Simulation summary

Within DFT (LDA), TlPb (space group P6<sub>3</sub>/mmc, no. 194) is found to have a formation energy per atom of 0.0 eV atom⁻¹.
Within r2SCAN+rVV10, nitryl fluoride (NO<sub>2</sub>F) (space group Cmcm, no. 63) is found to have a bulk elastic modulus of 10 GPa.
Within DFT-PBEsol, Cu<sub>2</sub>WO<sub>4</sub> (space group Fd-3m, no. 227) is found to have a volumetric mass density of 7.88 g/cm^3 and a decomposition energy ΔE<sub>d</sub> (compound minus competing phases) of 228 meV per atom.
GaGeSe (space group R-3m) was studied in r2SCAN+D4 with independent particles and HSE06's gap, at long wavelengths, where its independent-particle birefringence Δn in the long-wavelength limit equals 0.074 and its independent-particle refractive index in the long-wavelength limit equals 3.02.
Zn<sub>3</sub>AsP (space group I4<sub>1</sub>/acd, no. 142) was studied in r2SCAN+rVV10, where its mean atomic volume equals 19 Å³ per atom.
Within Boltzmann equation in PET-MAD, on a structure that the potential relaxed and DFT didn't, CdAsP (space group I2<sub>1</sub>2<sub>1</sub>2<sub>1</sub>, no. 24) (temperature: 300) is found to have an average phonon thermal conductivity at 300 K from Boltzmann transport with an ML potential of 3.58 W/mK, a MLIP-BTE lattice thermal conductivity κ<sub>L</sub> in the best-conducting direction at 300 K of 4.85 W/mK, a Boltzmann-transport lattice thermal conductivity κ<sub>l</sub> along the poorest-conducting direction at 300 K from a machine-learned force field of 2.72 W/mK, a ratio of κ<sub>L</sub> along the most conductive direction to that along the least conductive at 300 K (Boltzmann transport, ML interatomic potential) of 1.78, a direction-averaged LTC in the isotopically pure limit at 300 K (MLP-based phonon BTE) of 3.61 W/mK and a mean relative phonon linewidth at 300 K (BTE, machine-learning potential) of 1.61 %.
Within DFT-r2SCAN, NaGaTe₂ (space group Cmc2₁) is found to have a low-frequency dielectric constant of 10.
Within r2SCAN+U, K<sub>5</sub>Cu<sub>3</sub>O<sub>4</sub> (space group Cmcm, no. 63) is found to have a modulus of rigidity of 7 GPa and an E-modulus of 20 GPa.
WRe<sub>8</sub>C (space group Pmn2<sub>1</sub>, no. 31) was studied in time-dependent r2SCAN, where its energy loss at the strongest EEL peak by time-dependent density functional theory equals 28.3 eV.
Within r2SCAN+rVV10, KPbLaSn<sub>2</sub>Te<sub>5</sub> (space group R3m, no. 160) (temperature: 300) is found to have a lattice contribution to the thermal conductivity at 300 K, maximized over direction (Boltzmann equation, r2SCAN functional) of 1.22 W/mK, an isotope-pure κ<sub>ph</sub> at T = 300 K, averaged over directions (BTE, r2SCAN) of 1.04 W/mK, a four-phonon scattering rate of heat-carrying phonons normalized to their total rate at 300 K (Boltzmann equation, r2SCAN functional) of 12.1 %, a r2SCAN BTE mean free path Λ<sub>50</sub> at 50% thermal conductivity accumulation at 300 K of 12.5 nm, an aa component of the lattice thermal conductivity tensor at 300 K (BTE with r2SCAN force constants) of 1.22 W/mK and a κ<sub>ph</sub>(300 K) parallel to b from the Peierls–Boltzmann equation at the r²SCAN level of 1.22 W/mK.
Rb<sub>3</sub>KLi<sub>2</sub>Fe<sub>2</sub>F<sub>12</sub> (space group Pn-3m, no. 224) was studied in DFT-r2SCAN, where its calculated band gap E<sub>g</sub> equals 2.7 eV.
Within DFT-r2SCAN, Mg<sub>3</sub>InB<sub>4</sub> (space group P-6m2, no. 187) is found to have a magnetic moment of 0.0 μ_B/atom.
Ti2AlC MAX phase (space group P63/mmc) was studied in DFT-r2SCAN, where its bulk elastic modulus equals 147 GPa. Experiment gives Ti2AlC (P63/mmc) a bulk modulus of 139.6 GPa (polycrystal, 298 K, resonant ultrasound spectroscopy).
CsCl-type TaMo was studied in DFT-r2SCAN, where its magnetic moment equals 0.0 μ_B/atom.
Within G0W0@r2SCAN, GaSn<sub>2</sub>Ge<sub>2</sub> (space group I-4, no. 82) (start: r²SCAN) is found to have an excited-electron lifetime at 2 eV from one-shot GW of 28.0 fs, an electron IMFP at 2 eV (G0W0) of 18.1 nm, a quasihole lifetime at 2 eV from one-shot GW of 3.1 fs, an inelastic scattering length of holes at 2 eV in the G0W0 approximation of 1.6 nm and an electron IMFP at 5 eV (G0W0) of 1.8 nm.
Mg<sub>4</sub>Te<sub>3</sub>Br<sub>2</sub> (space group I-4m2, no. 119) was studied in r2SCAN+rVV10, where its bulk elastic modulus equals 24 GPa.
TiWO<sub>5</sub> (space group P4/n, no. 85) was studied in r2SCAN+U, where its magnetic moment equals 0.0 μ_B/atom.
Within DFT-r2SCAN, a (01-12)-oriented surface of Be<sub>2</sub>(BO<sub>3</sub>)F (space group R32, no. 155) is found to have a surface energy of 0.8 J/m2.
Within r2SCAN, from the optical spectrum, KTi₂F₆ (space group Fm3̄m) is found to have an intraband plasma energy ħω_p of 2.16 eV.
Na<sub>4</sub>SrFe<sub>3</sub>(PO<sub>4</sub>)<sub>4</sub> (space group Pm, no. 6) was studied in r2SCAN+U, where its lowest optical phonon frequency equals 58 1/cm.
Within DFT-r2SCAN, LiNbTeSe (space group P63mc) is found to have a bulk elastic modulus of 59 GPa.
Within r2SCANh, LiNbWO6 (space group R3) is found to have a mean atomic volume of 13 Å³ per atom. Experiment gives LiNbWO6 (P-421m) a volume of 11.29 Å³/atom (diffraction).
RaTaO<sub>3</sub> (space group Pm-3m, no. 221) was studied in DFT-r2SCAN, where its mean atomic volume equals 14 Å³ per atom.
Within DFT-r2SCAN, BaSnGe (space group Pnma, no. 62) (spin-restricted) is found to have a formation energy per atom of -0.6 eV atom⁻¹.